Simulation summary

Sc₂ZnO₄ in R3m, no. 160 by GGA-PBEsol → mh* (harmonic average over directions) 1.032 m₀, Hill-averaged shear modulus GH 57.82 GPa, E_Hill 155.1 GPa, c11 265.4 GPa, c12 161.5 GPa
Ti2WNi in P4/mmm by PET-OMat-S (machine-learned potential) → bulk modulus K 164 GPa
strontium titanate (SrTiO₃) in R3̄, no. 148 by TASK → calculated energy gap 4.58 eV [lab value: SrTiO3 (Pm-3m): band gap 3.2 eV (powder, photoelectrochemical photocurrent spectrum)]
Nb₂MoZn in P4/mmm, no. 123, under uniaxial strain of -0.75% in the [110] direction by r2SCAN meta-GGA (remark: without LO-TO splitting) → highest-frequency Γ mode without LO–TO splitting 254 cm-1
tungsten pentafluoride (WF₅) in C2/c, no. 15 by r2SCAN+rVV10 → density 5.860 g cm⁻³, mean NN distance 1.878 Å, lattice parameter a 9.356 Å, lattice constant b 4.925 Å, length of lattice vector c 7.544 Å, conventional unit-cell parameter β 114.6 degrees
Rb₂TlInBr₄ in P2/m, no. 10, constrained to the K₂TlInBr₄ lattice by GW (G0W0@r2SCAN) → calculated Eg (direct) 4.451 eV
NbW₄VC₆ in P6̄m2, no. 187 by GGA-PBEsol → intrinsic resistivity at 300 K 30.4 μΩ·cm
LiZrIrPb in F4̄3m, no. 216 by GGA-PBEsol (remark: without LO-TO splitting) → highest-frequency Γ mode without LO–TO splitting 367 cm-1
GeSi₂ in I4₁/amd, no. 141 by r2SCAN meta-GGA (remark: without LO-TO splitting) → highest-frequency Γ mode without LO–TO splitting 490 cm-1
CaTlInCl₄ in Cm, no. 8 by r2SCAN+rVV10+SOC (remark: doubtful) → conduction-band effective mass 0.57 m₀
K₂CaSnGeS₄ in Cm, no. 8 by SevenNet-0+D3(BJ) (machine-learned potential) → E_form -1.19 eV/atom
InAl₃PSb₃ in R3m, no. 160, under uniaxial strain of -3% in the [112̄0] direction by AM05 → mean atomic volume 28.0 A^3/atom
La3YS4 in Cmmm by r2SCAN+SOC → average DOS within approximately ±0.2 eV of the Fermi level 0.502 states/eV per atom
V3Ru in Immm by SevenNet-l3i5 (machine-learned potential) (remark: without LO-TO splitting) → highest-frequency Γ mode without LO–TO splitting 261 cm-1
Hg₂SnSiSb₄ in I4̄, no. 82 by SevenNet-0 (machine-learned potential) → bulk modulus K 39 GPa
La₂BiSb in P4/mmm, no. 123 by HSE06 hybrid DFT → c33 131.4 GPa, c44 21.16 GPa, Voigt-Reuss-Hill Poisson ratio ν_VRH 0.252, aggregate compressional wave velocity VP 3.695 km s⁻¹, S-wave velocity of the polycrystalline material 2.128 km s⁻¹, Debye temperature derived from elastic moduli 213.8 K
Ag₃AuTeSe in R3, no. 146 by PET-MAD-S 1.6 (machine-learned potential) (remark: without LO-TO splitting) → highest-frequency Γ mode without LO–TO splitting 194 cm-1
Ti₄ZnCoN₂ in Amm2, no. 38 by r2SCAN meta-GGA → average DOS within approximately ±0.4 eV of the Fermi level 0.590 states/eV per atom, maximum zone-centre vibrational frequency of the computational cell 612.4 cm-1
PdNiSi in P4/nmm, no. 129 by r2SCAN meta-GGA → average DOS within approximately ±0.2 eV of the Fermi level 0.131 states/eV per atom, intraband plasma frequency ωp (isotropic average) 3.678 eV, unscreened plasma energy in the basal plane 3.777 eV, Drude plasma frequency for light polarized along c 3.470 eV, direction-averaged ρλ 26.13 10⁻¹⁶ Ω m², ab-plane ρ × λ 24.57 10⁻¹⁶ Ω m²
ScPdAuSn in F4̄3m, no. 216 by r2SCAN meta-GGA → average DOS within approximately ±0.2 eV of the Fermi level 0.380 states/eV per atom, average electron speed at the Fermi level 6.778 10⁵ m/s, intraband plasma frequency ωp (isotropic average) 5.126 eV, direction-averaged ρλ 13.38 10⁻¹⁶ Ω m²
Mn₂GaB₆ in R3̄m, no. 166 by HSE06 hybrid DFT → bulk modulus K 169 GPa
boron monoselenide (BSe) in R3̄m, no. 166 by DD-r2SCANH → calculated Eg (direct) 4.111 eV
Ba₂ZnIn₃ in Cm, no. 8 by GGA-PBEsol → aggregate compressional wave velocity VP 3.187 km s⁻¹, S-wave velocity of the polycrystalline material 1.876 km s⁻¹, Debye temperature derived from elastic moduli 200.2 K
ZrNbAl in P63/mmc by PBEsol+DMFT → largest long-lived d-shell local moment in the paramagnetic state 0.072 μB, max. instantaneous d moment 1.717 μB, quasi-particle mass in units of the bare band mass 1.085
HfMoCu in P4/nmm, no. 129 by PET-OMat-S (machine-learned potential) → min. optical phonon freq. at Γ (imag. as negative) 75.44 cm-1
HgPbF₆ in R3̄, no. 148, constrained to the HgSnF₆ lattice by HSE06 hybrid DFT (remark: without LO-TO splitting) → highest-frequency Γ mode without LO–TO splitting 555 cm-1
Cr₅Pb in Cmmm, no. 65, constrained to the V₅Pb lattice by r2SCAN meta-GGA (remark: doubtful) → min. optical phonon freq. at Γ (imag. as negative) 81.22 cm-1
Cu2In2B in Immm by r2SCAN meta-GGA → E_form 0.36 eV/atom
Ti₃TaIn₂ in P3̄m1, no. 164 by r2SCAN meta-GGA → average DOS within approximately ±0.2 eV of the Fermi level 0.707 states/eV per atom, intraband plasma frequency ωp (isotropic average) 2.727 eV, unscreened plasma energy in the basal plane 2.847 eV, Drude plasma frequency for light polarized along c 2.469 eV, direction-averaged ρλ 18.72 10⁻¹⁶ Ω m², ab-plane ρ × λ 17.14 10⁻¹⁶ Ω m²
TiNb3W2Al2 in I4mm by GGA-PBEsol → average DOS within approximately ±0.4 eV of the Fermi level 0.638 states/eV per atom, Hill-averaged shear modulus GH 84.41 GPa, E_Hill 219.3 GPa, maximum zone-centre vibrational frequency of the computational cell 336.0 cm-1, enthalpy of mixing ΔH_mix from the P4/mmm end members Ti₂WAl and Nb₂WAl -19.77 meV atom⁻¹, Voigt-Reuss-Hill Poisson ratio ν_VRH 0.299
La4CuIn3 in Pmm2, +1% uniaxial strain along [010] by vdW-DF3-opt1 → mean atomic volume 29.7 A^3/atom
LiTl₂AlF₆ in Fm3̄m, no. 225 by SevenNet-l3i5 (machine-learned potential) → E_form -2.78 eV/atom